DFT-LDA gives vulcanite CuTe in Pmmn an average volume per atom of 21.1 Å^3/atom. Experiment gives it a volume of 22.45 Å³/atom (diffraction). DFT (PBE) gives beta-sodium disulfide (uniaxial strain ε = -1% along [0001]) (remark: doubtful) a total (electronic + ionic) dielectric constant of 8.1. PET-OMAD-S (machine-learned potential) predicts that rock salt sodium iodide has an average volume per atom of 32.9 Å^3/atom. Measurements on it find a volume of 33.90 Å³/atom (diffraction). r2SCAN meta-GGA gives KTaO3 in Pm-3m a theoretical minimum vertical band gap of 3.240 eV. When it is measured, the smallest direct gap is 4.35 eV (single crystal, spectroscopic ellipsometry). r2SCAN meta-GGA gives orthorhombic indium monosulfide ((001) biaxial strain, ε = -0.75%) (remark: doubtful: it includes the strain energy of another functional's geometry) an E<sub>strained</sub> − E<sub>unstrained</sub> of 4.442 meV per atom. WC gives GaIn<sub>3</sub>O<sub>6</sub> in R32, No. 155 (remark: doubtful: it includes the strain energy of another functional's geometry) a formation energy from the elements of -1.67 eV/atom. PBEsol0 predicts that Mg<sub>2</sub>STe in P3m1, No. 156 ((11-20) biaxial strain, ε = -1.2%) has a theoretical band gap of 2.91 eV. AM05 gives fcc scandium a Voigt-Reuss-Hill Poisson ratio ν<sub>VRH</sub> of 0.307, an isotropic aggregate V<sub>P</sub> of 5.295 km/s, an aggregate shear-wave velocity V<sub>S</sub> of 2.792 km/s and a θ<sub>D</sub> from the mean sound velocity of 323.2 K. When Sc (P63/mmc) is measured, the longitudinal speed of sound is 5.57 km/s and the transverse speed of sound is 3.07 km/s (polycrystal, transducer transit time). When Sc (hcp, α, P63/mmc) is measured, the Poisson's ratio is 0.279 (298 K). When Sc (α, P63/mmc) is measured, the Debye temperature is 345.3 K (0 K, calorimetric). PBEsol0 gives AgCuIn<sub>2</sub>S<sub>2</sub>Se<sub>2</sub> in P-4, No. 81 ((100) biaxial strain, ε = +0.8%) a theoretical minimum vertical band gap of 1.571 eV. r2SCAN meta-GGA gives C<sub>6</sub>Si<sub>5</sub>Ti in P3m1, No. 156 a formation energy from the elements of -0.31 eV/atom. BLYP gives Al<sub>4</sub>C<sub>5</sub>HfZr in R3m, No. 160 (under an applied pressure of 3 GPa) a D(E) averaged from about 0.4 eV below to about 0.4 eV above E<sub>F</sub> of 0.150 states/eV per atom. PET-MAD-S 1.6 (machine-learned potential) predicts that Se<sub>3</sub>TeZn<sub>4</sub> in P3m1, No. 156 has an average volume per atom of 24.2 Å^3/atom. SCAN gives Ba<sub>2</sub>O<sub>6</sub>SnTi in P4/mmm, No. 123 a direction-averaged hole mass m<sub>h</sub> (harmonic mean) of 1.159 mₑ. DFT (PBE) predicts that HfN<sub>4</sub>Zr<sub>3</sub> in P4/mmm, No. 123 ((001) biaxial strain, ε = +2.4%) has a unit-cell parameter a of 3.319 Å, a lattice constant c of 9.057 Å, a ρ of 8.460 g cm⁻³, a mean nearest-neighbor separation of 2.253 Å, a shortest Hf–neighbor distance in the first coordination shell of 2.232 Å and a longest Hf bond length in the first coordination shell of 2.347 Å. DFT (PBE) predicts that CaN<sub>2</sub>RbSc in P-4m2, No. 115 has a theoretical minimum vertical band gap of 1.136 eV. DFT (PBE) predicts that C<sub>6</sub>Cu in P6/mmm, No. 191 has a D(E) averaged from about 0.2 eV below to about 0.2 eV above E<sub>F</sub> of 0.288 states/eV per atom. r²SCAN+D3(BJ) gives MgO<sub>6</sub>Sn<sub>5</sub> in P4mm, No. 99 an average volume per atom of 17.3 Å^3/atom. DFT (PBEsol) gives As<sub>2</sub>BNi<sub>6</sub> in P-62m, No. 189 a D(E) averaged from about 0.2 eV below to about 0.2 eV above E<sub>F</sub> of 0.260 states/eV per atom. SCAN predicts that Pd4GeSi in P-6m2 has a D(E) averaged from about 0.2 eV below to about 0.2 eV above E<sub>F</sub> of 0.464 states/eV per atom. rev-vdW-DF2 gives Au<sub>2</sub>Ge<sub>2</sub>Te<sub>5</sub> in P-3m1, No. 164 a ρ of 8.443 g cm⁻³, a mean nearest-neighbor separation of 2.902 Å, a unit-cell parameter a of 4.193 Å, a lattice constant c of 15.21 Å and an Au-site bond length averaged over the 6 nearest neighbours of 2.884 Å. DFT-LDA predicts that AgInO<sub>2</sub> (silver indium oxide) in R-3m, No. 166 has a formation energy from the elements of -1.18 eV/atom. GW (G0W0 from PBE) gives AlGaO<sub>3</sub> in R3c, No. 161 (uniaxial strain ε = -3% along [0001]) a theoretical band gap of 5.77 eV. Measurements on AlGaO3 (alloy, R-3c) find a band gap of 6.45 eV (film, XPS energy-loss onset). GFN1-xTB (tight binding) predicts that BN (boron nitride) in P6<sub>3</sub>/mmc, No. 194 ((0001) biaxial strain, ε = -1%) has an E<sub>strained</sub> − E<sub>unstrained</sub> of 6.387 meV per atom and a mean biaxial stress (tension positive) of -11.40 GPa. DFT (PBE) gives MnSiO4 in Cmmm (-0.5% biaxial strain in the (001) plane) a magnetization M of 0.00 Bohr magnetons per atom. DFT (PBE) gives F<sub>5</sub>InOSb in C2/m, No. 12 a theoretical band gap of 0.59 eV. HSE06@PBE gives CsNa<sub>5</sub>S<sub>6</sub> in Amm2, No. 38 a theoretical minimum vertical band gap of 2.651 eV. DFT (PBEsol) gives PdSe2 in Pbca (remark: doubtful: it includes the strain energy of another functional's geometry) a formation energy from the elements of -0.29 eV/atom. DFT (PBEsol) predicts that MnRu<sub>2</sub>Si in Fm-3m, No. 225 (cell parameters taken from MnCo<sub>2</sub>Si) (remark: without LO-TO splitting) has a maximum zone-center phonon frequency (no LO-TO splitting) of 417 cm⁻¹. DFT (PBE) gives hexagonal tungsten carbide ((0001) biaxial strain, ε = -4.5%) an average volume per atom of 9.8 Å^3/atom. As measured, unstrained WC (P-6m2) has a volume of 10.38 Å³/atom (300 K, diffraction). DFT-LDA gives GeSi in P3m1, No. 156 a formation energy from the elements of 0.02 eV/atom. HSE06 hybrid DFT gives a 2D sheet of SbScSe<sub>2</sub>Te (remark: doubtful) an E<sub>vac</sub> − E<sub>VBM</sub> of 4.96 eV. GW (G0W0 from PBEsol) gives InGaPAs in P3m1 (+1% biaxial strain in the (11-20) plane) a theoretical band gap of 0.84 eV.